the MoO2 (001) surface (space group Fd-3m, #227) (6.1 Å slab) was studied in BLYP, where its WF equals 4.78 eV. When MoO2 (P21/c) is measured, the work function is 5.9 eV (photoemission spectroscopy).
A neutral missing Si atom in ordered Mg2Si0.5Ge0.5 (space group R-3m, #166) (+1.6% biaxial strain in the (0001) plane (cubic {111}), 24-atom supercell) was studied in DFT-PBE (remark: doubtful: the moment doesn't fit the electron count, so bands are partly filled on this k-mesh), where its total spin moment per cell equals 0.631 Bohr magnetons and its max. atomic spin moment ms equals 0.016 Bohr magnetons.
Ga substituting for Ge in GeSi3C3Sn (space group P3m1) (1 in 4) was studied in DFT (LDA) (remark: doubtful: it includes the strain energy of another functional's geometry), where its substitution energy equals -0.18 eV.
Within LAK, Ga3Al3N2P4 (space group Cm, #8) (remark: doubtful: it includes the strain energy of another functional's geometry) is found to have a formation enthalpy of -0.53 eV per atom.
the CdTe (110) surface (11.5 Å slab) was studied in DFT-PBEsol, where its theoretical E_gap equals 1.30 eV. When bulk CdTe (sphalerite, F-43m) is measured, the band gap is 1.5 eV (at Γ).
The (100) surface of D022 TaAl3 (space group I4/mmm) (7.7 Å film) was studied in DFT-PBEsol, where its WF equals 4.43 eV. Experiment gives TaAl3 (phase not stated) a work function of 3 eV (1500 K, approximate).
Within DFT-PBEsol, a neutral Au self-interstitial in SrAu2O4 (space group I41/a, #88) (28 atoms per supercell) (remark: doubtful: the moment doesn't fit the electron count, so bands are partly filled on this k-mesh) is found to have a total spin moment per cell of 0.786 Bohr magnetons and a max. atomic spin moment ms of 0.109 Bohr magnetons.
Within DFT-PBEsol, the T′-La2CuO4 (100) surface (10.0 Å slab) (remark: doubtful: it includes the strain energy of another functional's geometry) is found to have a surface energy of 1.22 J m⁻².
Within DFT-r2SCAN, a neutral interstitial H atom in HfTe2 (space group P-3m1, #164) (supercell size: 27 atoms, chemical potential limit: Hf-rich) (remark: doubtful: it includes the strain energy of another functional's geometry) is found to have a defect formation energy of 0.64 eV.
Within DFT-r2SCAN, the (111) surface of Cu2O (space group Pn-3m) (12.2 Å film) is found to have a mean distance to the closest neighbouring atom of 1.840 Å, an extent of the slab's atomic coordinates along the surface normal of 11.12 Å and a separation of the closest pair of atoms of 1.815 Å.
Within DFT-PBEsol, the (001) surface of FeB (space group Pnma) (4.0 Å film) is found to have a WF of 4.88 eV. Measurements on FeB (Pnma) find a work function of 3.6 eV.
Within DFT-PBEsol, the (001) surface of Ni3Sn2Sb2 (space group C2/m) (10.1 Å film) is found to have a density of electronic states g(E) within roughly 0.2 eV on either side of the Fermi level of 0.535 states/eV per atom.
A neutral missing Cu atom in alpha-AgCuPO4 (28-atom supercell, elemental reference states) was studied in PET-OMat-S (machine-learned potential), where its defect formation energy equals 1.72 eV.
Within r²SCAN+D3(BJ), a neutral Ta vacancy (next to 4 S and 3 Se) in PdTa2S3Se3 (space group Cm) (27-atom cell) is found to have a density of electronic states g(E) within roughly 0.4 eV on either side of the Fermi level of 0.190 states/eV per atom.
Within HSE06@PBE, the (110) surface of Pb2SeTe (space group P4mm) (9.5 Å film) is found to have a theoretical Eg (direct) of 1.036 eV. Measurements on bulk PbSe0.5Te0.5 (alloy, Fm-3m) find a band gap of 0.3 eV (300 K, optical gap).
the AgAl6 (11-20) surface (space group R-3, #148) (7.5 Å slab) was studied in DFT (LDA), where its WF equals 4.31 eV.